DFT results

- FePt<sub>3</sub> (space group Pmmm, #47): SevenNet-l3i5 (machine-learned potential) average volume per atom 14.8 Å³/atom [experimental value: FePt3 (Pm-3m): volume 14.42 Å³/atom (diffraction)]
- (0 0 1) NaAsF<sub>6</sub> surface (space group Fm-3m, #225), 12.1 Å slab: HSE06 calculated energy gap 7.54 eV
- MnSe (space group C2/m, #12), neutral N in an interstitial position (N<sub>i</sub>), +2% biaxial (11-20) strain, 36-atom supercell, Se-rich conditions: r²SCAN+rVV10 (remark: doubtful: it includes the strain energy of another functional's geometry) formation energy E<sub>f</sub> 2.40 eV
- (11-20) ZnSiP<sub>2</sub> surface (space group P3m1, #156), 9.5 Å slab: PBE EA 4.77 eV
- Zr<sub>4</sub>Ni<sub>2</sub>N (space group Fd-3m, #227): r2SCAN lattice parameter a 12.19 Å [experimental value: a = 12.17 Å (powder, X-ray diffraction)]
- SrBi<sub>3</sub> (space group Pm-3m, #221): SevenNet-0 (machine-learned potential) average volume per atom 32.6 Å³/atom
- YNi<sub>2</sub>B<sub>2</sub>C (space group I4/mmm, #139): PBEsol electronic DOS in a window of about ±0.4 eV centered on the Fermi energy 0.390 states/eV per atom
- PtPdSe<sub>2</sub>S<sub>2</sub> (space group Pc, #7), 2D sheet, 1-layer slab: PBEsol EA 4.44 eV
- Ga3AlAs2PSb (space group Pm): PBE ΔE<sub>mix</sub> vs. R3m Ga<sub>3</sub>AlAs<sub>3</sub>Sb and R3m Ga<sub>3</sub>AlP<sub>3</sub>Sb 0.935 meV per atom
- (0 1 0) MnP-type ZrTe surface, 3.7 Å slab: LDA electronic DOS in a window of about ±0.2 eV centered on the Fermi energy 1.101 states/eV per atom
- InGaSeS (space group P3m1): LDA average volume per atom 24.4 Å³/atom
- Na4HgP2 (space group R-3m), Sn substituting for P, 1 in 8: LDA energy of substitution 1.41 eV
- TiSiC<sub>2</sub> (space group R3m, #160), neutral interstitial Ti (Ti<sub>i</sub>), 28-atom supercell, referenced to the pure elements: PBE formation energy E<sub>f</sub> 2.04 eV
- (1 0 0) monoclinic Ga<sub>2</sub>O<sub>3</sub> surface, 11.9 Å slab: PBE (remark: doubtful: it includes the strain energy of another functional's geometry) surface energy σ 0.43 J m-2
- Pb<sub>3</sub>SiC<sub>2</sub>, neutral Pb-on-Si antisite (Pb<sub>Si</sub>) in a sheet, 24 atoms per supercell: RPBE electronic DOS in a window of about ±0.4 eV centered on the Fermi energy 0.327 states/eV per atom
- BaSrPt<sub>2</sub>As<sub>2</sub> (space group P-3m1, #164), neutral Ba-site vacancy (V<sub>Ba</sub>), 24-atom supercell, referenced to the pure elements: PBEsol formation energy E<sub>f</sub> 4.02 eV
- C (space group R-3), (10-11) surface, 13.4 Å film, hydrogen-capped: HSE06@PBE calculated lowest direct bandgap 4.959 eV [experimental value: bulk C (diamond, Fd-3m): smallest direct gap 7.2 eV (298 K)]
- (0 1 0) AlNbO<sub>4</sub> surface (space group Pnc2, #30), 6.9 Å slab: r2SCAN (remark: doubtful: it includes the strain energy of another functional's geometry) surface energy σ 1.94 J m-2
- B2 MgSc (space group Pm-3m), (110) surface, 7.6 Å film: r²SCAN+rVV10 electronic DOS in a window of about ±0.2 eV centered on the Fermi energy 1.386 states/eV per atom
- Si6GeC3Sn2 (space group Cm): rSCAN (remark: doubtful: it includes the strain energy of another functional's geometry) heat of formation 0.37 eV/atom
- (1 1 0) B2 ScAg surface, 7.3 Å slab: PBE electronic DOS in a window of about ±0.2 eV centered on the Fermi energy 1.260 states/eV per atom
- (10-11) Ta<sub>2</sub>NbC<sub>3</sub> surface (space group P-62m, #189), 7.5 Å slab: optB88-vdW (remark: doubtful: it includes the strain energy of another functional's geometry) surface energy σ 2.41 J m-2
- Hf<sub>3</sub>SnSe<sub>2</sub>S<sub>6</sub>, neutral S-site vacancy (V<sub>S</sub>) (next to 2 Hf and 1 Sn) in a sheet, 36 atoms per supercell: HSE06 (remark: doubtful) EA 5.14 eV
- Hf<sub>2</sub>Sn<sub>3</sub>S<sub>7</sub>Se<sub>3</sub> (space group P3m1, #156): PET-OMAD-S+D3(BJ) (machine-learned potential) bulk modulus K 45 GPa